First-principles data

Ge2 Si3 Sn1 (space group I-4m2), (100) slab, 8.0-Å-thick slab passivated with hydrogen / r²SCAN / surface energy γ relative to the bulk crystal and gas-phase H2 0.217 J/m²
Ba1 Mg12 Sr1 Zn8 (space group P-6m2) / HSEsol / volume 21.5 Å³ per atom
Mg4 Mn1 N8 Ta3 (space group R-3m), phosphorus at the nitrogen position (next to 3 Mg and 3 Ta), site fraction 1/16 / MS1 (remark: doubtful: it includes the strain energy of another functional's geometry) / substitutional energy 3.84 eV
Pb5S2SeTe2 (space group C2/m), (010) surface, 6.5 Å film / PBEsol / work function φ 4.37 eV
Ag3 Al1 Ca2 Sn4 (space group P-4m2), neutral silver interstitial, pure-element reservoirs, 30-atom supercell / PET-OMat-S (machine-learned potential) / formation enthalpy 1.04 eV
Zr3Pt3Zn2Ga (space group Amm2) / PET-MAD-S 1.6 (machine-learned potential) / formation energy per atom -0.98 eV per atom
S1 Sn1 (space group I4/m), (100) slab, d_slab = 11.1 Å / HSE06 / electron affinity χ 3.61 eV [experimental value: S1 Sn1 (orthorhombic (GeS-type, Pnma)): electron affinity = 3.78 eV ((100) face, photoemission plus optical absorption)]
LuCuZnAs2 (space group P3m1) / r²SCAN / D(E) averaged from about 0.4 eV below to about 0.4 eV above EF 0.054 states/eV per atom
Co1 Cs2 O4 Si1 (space group Cmc21), vanadium at the silicon position, site fraction 1/4 / r²SCAN / calculated width of the largest electronic gap close to EF 0.624 eV / calculated energy gap between occupied and unoccupied states 0.624 eV
As4 Ca1 Y2 Zr1 (space group P2/m), silicon at the arsenic position (next to 1 Ca, 3 Y and 2 Zr), site fraction 1/16 / r²SCAN / D(E) averaged from about 0.4 eV below to about 0.4 eV above EF 0.215 states/eV per atom
ordered Sn0.5Si0.5O2 (space group Cmmm), germanium at the silicon position, site fraction 1/4 / DD-r2SCANH / calculated width of the largest electronic gap close to EF 5.233 eV / calculated energy gap between occupied and unoccupied states 5.233 eV
P1 Pd1 Sc1 (space group P-62m), (10-10) slab, d_slab = 17.0 Å / r²SCAN / average nearest-neighbor distance 2.528 Å / geometric slab thickness excluding atomic radii 15.79 Å / minimum interatomic distance 2.441 Å
C2 Cr1 Mo2 N4 Nb3 (space group Cm) / HSE06 / calculated bandgap 0.00 eV
In1 S6 Ti3 (space group R-3), neutral titanium vacancy defect (site 1 of 2), pure-element reservoirs, 40-atom supercell / PET-MAD-S 1.6 (machine-learned potential) / formation enthalpy 4.98 eV
Ge1 Ir1 Pd1 (space group P4/nmm) / r²SCAN / a-axis lattice constant 3.894 Å / c-axis length 6.248 Å / density 13.01 g cm⁻³ / average nearest-neighbor distance 2.413 Å / minimum interatomic distance 2.385 Å
CoNi2Zn (space group I4/mmm), Pt substituting for Co, 1 in 8 / MACE-MPA-0 (machine-learned potential) / substitutional energy -0.56 eV
N3 W1 Y1 (space group C2/m) / HSE12s / calculated direct gap Eg,dir 1.528 eV
W2SeTe3 (space group Cm) / optB88-vdW / me* 0.56 m_e
Ni2 O7 V2 (space group C2/m) / mBEEF / highest spin moment of any atom 1.657 μ_B
As6 Ga1 In7 Sb2 (space group Pm), neutral indium vacancy defect (site 2 of 7), pure-element reservoirs, 32-atom supercell / PBEsol (remark: doubtful) / formation enthalpy 2.24 eV
RbMgAgTe2, (100) film, about 9 Å thick / PBEsol+D3 / calculated bandgap 1.34 eV
Cl1 Cs1 F6 (space group R-3) / HSE06 (remark: doubtful) / me* 2.89 m_e
MgSn2Sb2 (space group Cmc21), (100) surface, 7.1 Å film / r²SCAN / D(E) averaged from about 0.2 eV below to about 0.2 eV above EF 0.203 states/eV per atom
CoAgCu4 (space group P4mm) / WC / D(E) averaged from about 0.2 eV below to about 0.2 eV above EF 0.636 states/eV per atom / electron spin polarization in an energy window around EF -55.18 % / highest spin moment of any atom 1.673 μ_B
Cd2 S3 Se3 Zn4 (space group Pm), chlorine at the selenium position (site 2 of 3), site fraction 1/6 / r²SCAN / substitutional energy 0.98 eV
F1 Fr1 O2 Se1 (space group P21/m), (010) slab, d_slab = 16.5 Å / HSE06 / calculated direct gap Eg,dir 5.125 eV
N6 Nb1 Ti3 Zr2 (space group Pm), neutral zirconium-on-titanium antisite (site 3 of 3), 24 atoms per supercell / WC / D(E) averaged from about 0.4 eV below to about 0.4 eV above EF 0.380 states/eV per atom
In1 Rh2 Ta2, (001) thin film, thickness t ≈ 8 Å (ordered-cell indices), V substitution at the outermost Ta sites / PBEsol / D(E) averaged from about 0.2 eV below to about 0.2 eV above EF 1.489 states/eV per atom / electron spin polarization in an energy window around EF 72.75 % / highest spin moment of any atom 1.799 μ_B
Au1 Ni4 S8 (space group F-43m) / r²SCAN / a-axis lattice constant 9.637 Å
Rh3 Ti4 (space group R-3), neutral rhodium vacancy defect, 28 atoms per supercell / HSE12s / D(E) averaged from about 0.4 eV below to about 0.4 eV above EF 0.690 states/eV per atom
Ge2 Pd2 Sr1 (space group I4/mmm), (100) slab, d_slab = 8.7 Å / r2SCAN+rVV10 (remark: doubtful: it includes the strain energy of another functional's geometry) / surface energy γ 1.17 J/m²
Mg3HgZn2Te6 (space group P3m1), Tl substituting for Hg, 1 in 4 / optB88-vdW (remark: doubtful: the moment doesn't fit the electron count, so bands are partly filled on this k-mesh) / total magnetic moment per cell 0.767 μ_B / highest spin moment of any atom 0.110 μ_B